Q: What does r2SCAN give for Ge$_3$Si$_4$C$_3$ (space group R3m) (pressure: 6 GPa)?
A: The V/N is 14.3 Å³ per atom.

Q: What does PET-OMAD-S (machine-learned potential) give for CSi5 (space group P-3m1)?
A: The V/N is 17.6 Å³ per atom.

Q: What does PET-OMAD-S (machine-learned potential) give for NaBiS$_2$ (space group R3m) (R3m ordered phase, 40% dissimilar pairs)?
A: The V/N is 24.0 Å³ per atom.

Q: What does SevenNet-0 (machine-learned potential) give for Ta$_4$NbFe (space group C2/m)?
A: The V/N is 17.1 Å³ per atom.

Task: estimate the vdW-DF2 result for VWGe$_4$ (space group C2/m) (-1.6% isotropic strain within the (100) plane).
Answer: V/N 16.5 Å³ per atom

Q: What does SOGGA give for PdNiSn$_4$ (space group P4/mmm)?
A: The V/N is 20.8 Å³ per atom.

Q: What does PBEsol give for Nb$_2$Cu$_3$Ti (space group P6$_3$/mmc)?
A: The V/N is 14.1 Å³ per atom.

Task: estimate the PBEsol result for Ga4In3P5As2 (space group R3m) (+1.5% biaxial strain in the (0001) plane).
Answer: V/N 23.6 Å³ per atom

Task: estimate the r2SCAN+D3(BJ) result for C$_6$H$_{10}$Te$_6$ (space group C2) (pressure: 6 GPa).
Answer: V/N 12.9 Å³ per atom

Task: estimate the r2SCAN result for Ca$_2$Li$_5$Al$_2$ (space group P4/mmm).
Answer: V/N 23.1 Å³ per atom

Q: What does PET-OMat-S (machine-learned potential) give for Mn$_7$Ge (space group Fm$\bar{3}$m)?
A: The V/N is 12.0 Å³ per atom.

In the lab, unstrained Ba2Si3O8 (P21) shows a volume of 15.67 Å³/atom (diffraction).
Q: What does PET-OMAD-S (machine-learned potential) give for Ba2Si3O8 (space group P21) (+0.75% biaxial strain in the (001) plane)?
A: The V/N is 15.8 Å³ per atom.

Q: What does r2SCAN+D3(BJ)-ATM give for C8H10P2 (space group P21/c) (at 4 GPa)?
A: The V/N is 8.7 Å³ per atom.

Q: What does PBEsol give for Cd2Zn2STe3 (space group R3m)?
A: The V/N is 28.7 Å³ per atom.

Q: What does PBEsol give for LiSc$_4$Co$_2$ (space group R$\bar{3}$m)?
A: The V/N is 17.2 Å³ per atom.

Q: What does SOGGA give for Ti$_5$Pt$_3$Ni$_2$Ge$_5$ (space group C2) (pressure: 15 GPa)?
A: The V/N is 14.9 Å³ per atom.

Task: estimate the PBEsol result for Au3Ag2Zn (space group Cmmm).
Answer: V/N 16.3 Å³ per atom

When Mg2GeO4 (Fd-3m) at ambient pressure is measured, the volume is 10.01 Å³/atom (diffraction).
Q: What does r2SCAN+D3(BJ) give for spinel Mg$_2$GeO$_4$ (pressure: 7.5 GPa)?
A: The V/N is 9.5 Å³ per atom.

Experimentally, TiCo2 (Fd-3m) has a volume of 12.55 Å³/atom (diffraction).
Task: estimate the SevenNet-l3i5 (machine-learned potential) result for TiCo$_2$ (space group I4$_1$/amd).
Answer: V/N 12.2 Å³ per atom

Q: What does rev-vdW-DF2 give for Ge$_2$S$_2$SeTe (space group Pm) (+0.5% isotropic strain within the (100) plane)?
A: The V/N is 23.0 Å³ per atom.

Q: What does HSE06 give for Lu4ZrAg5 (space group P4/mmm)?
A: The V/N is 22.3 Å³ per atom.

Experiment gives C5H6N2O5 (P-1) at ambient pressure a volume of 9.51 Å³/atom (298 K, diffraction).
Task: estimate the rVV10 result for C5H6N2O5 (space group P-1) (at 4 GPa).
Answer: V/N 7.7 Å³ per atom

Task: estimate the r2SCAN+D3(BJ) result for VTe$_3$ (space group Cmcm) (pressure: 1 GPa).
Answer: V/N 24.0 Å³ per atom

Task: estimate the PET-OMat-S (machine-learned potential) result for CdIn$_4$P$_4$S (space group R3m) (-1% isotropic strain within the (0001) plane).
Answer: V/N 26.1 Å³ per atom